DFT results

Formula & Symmetry & Case & Functional & Remark & Result & measured \\
\hline
rhombohedral Ge3Sb4 & R-3m & - & r²SCAN & - & Fermi velocity (RMS average) 9.41 10⁵ m/s; a-axis plasma energy ħω_p 6.05 eV; Drude plasma frequency for E ∥ b 6.05 eV; plasma energy along the c direction 5.74 eV & - \\
tetragonal In2Cs2Sb2I & I4/mmm & (105) slab & r2SCAN+rVV10 & - & E_surf 0.28 J/m2 & - \\
hexagonal V6ON5 & P-62m & - & GGA-PBEsol & - & total magnetic moment per atom 0.00 Bohr magnetons per atom & - \\
NaCdBS3 & Cc & - & r2SCAN+rVV10 & - & density 3.31 g cm⁻³; formation energy with respect to competing phases 27 meV atom⁻¹; atomization energy per atom 3.83 eV per atom & - \\
tetragonal Ru2TiZrTe2 & P-4m2 & - & r²SCAN & - & total magnetic moment per atom 0.00 Bohr magnetons per atom & - \\
β-BBO & - & - & HSE & - & electronic contribution to the dielectric constant 2.58; frequency of the lowest-lying optic mode at the zone centre 48 cm-1; max. Gamma-point phonon frequency (incl. LO/TO splitting) 1565 cm-1 & - \\
Ga3OCl5 & P-1 & (01-1) surface & r2SCAN+rVV10 & - & E_surf 0.14 J/m2 & - \\
LaCu2BS4 & P3121 & (10-10) surface & r²SCAN & - & E_surf 0.64 J/m2 & - \\
tetragonal InAu3Pd4 & I4/mmm & - & r²SCAN & - & compression modulus 161 GPa & - \\
cubic GaCoMnV & F-43m & - & r²SCAN & - & total magnetic moment per atom 0.00 Bohr magnetons per atom & GaCoMnV (alloy, Fm-3m): saturation moment per atom 0.0925 μB (5 K, magnetization) \\
ThPa2Te2 & I4/mmm & - & r2SCAN+rVV10 & the magnetic order is undecided & total magnetic moment per atom 0.00 Bohr magnetons per atom & - \\
WMoO6 & P21/c & - & r2SCAN+U & - & ε(0) 106.7 & - \\
hexagonal Hg5Pd3Na & P6/mmm & - & r²SCAN & - & V/N 22.3 Å^3/atom & - \\
monoclinic CuP2 (copper diphosphide) & P21/c & (100) slab & r²SCAN & - & ionization potential (IP) 4.23 eV & - \\
Gd2TiO5 & Pnma & - & r²SCAN & without LO-TO splitting & ω_max(Γ) 852 cm-1 & - \\
monoclinic Pt2Pd2Ni4Zn3CdO16 & C2 & temperature: 300, grain: 50 & r2SCAN+U & without scattering by spins & phonon thermal conductivity κph in the direction where it is highest, from the Boltzmann equation with r2SCAN+U at room temperature 16.51 W m⁻¹ K⁻¹; average lattice thermal conductivity of the isotopically pure crystal at room temperature (BTE, r2SCAN+U) 16.43 W m⁻¹ K⁻¹; κph,a (300 K, r2SCAN+U BTE) 16.24 W m⁻¹ K⁻¹; lattice contribution to the thermal conductivity along b at room temperature (Peierls–Boltzmann equation, r2SCAN with a Hubbard U correction) 16.51 W m⁻¹ K⁻¹; c-axis lattice thermal conductivity at room temperature from the Boltzmann transport equation with r2SCAN+U 15.80 W m⁻¹ K⁻¹ & - \\
triclinic GaHgSi5As3 & P1 & - & r2SCAN+rVV10 & - & density 4.82 g cm⁻³; atomization energy per atom 3.72 eV per atom & - \\
tetragonal Li5Te4F & I-4 & (100) slab & r2SCAN+rVV10 & - & vacuum work function 5.61 eV & - \\
monoclinic Zn10Mg5Ca3 & Cc & - & r²SCAN & - & formation energy per atom -0.22 eV per atom & - \\
monoclinic Cd2Cs4GeSiTe8 & Cc & - & r2SCAN+rVV10 & - & shear modulus of elasticity 6 GPa; Young's modulus E 15 GPa & - \\
orthorhombic MgSrNa & Imma & - & r²SCAN & - & V/N 36.3 Å^3/atom & - \\
tetragonal BeAg2GeTe4 & I-4 & temperature: 600, bands: hse06, carriers: electrons, doping: 19 & phonons at Γ and the response to a field (r2SCAN+rVV10) & - & static dielectric constant used in AMSET 13.0; effective PO phonon energy ħω_PO 20 meV & - \\
monoclinic TlK3F6 & P21/c & gap: G0W0 & G0W0@r2SCAN & - & calculated minimum direct G0W0 band gap without excitonic effects 7.91 eV & - \\
orthorhombic TbB3O6 (terbium metaborate) & Pca21 & - & r²SCAN & - & fraction of the positive contribution to thermal expansion canceled by modes with negative Grüneisen parameters at room temperature (r2SCAN) 0.00 %; r2SCAN full-QHA average linear CTE at room temperature 5.8 ppm/°C; largest principal thermal expansion coefficient at room temperature calculated with r2SCAN 7.6 ppm/°C; min. directional CLTE (r2SCAN, 300 K) 4.3 ppm/°C; thermal expansion coefficient along the axis of lowest expansion at room temperature calculated with r2SCAN 4.3 ppm/°C & - \\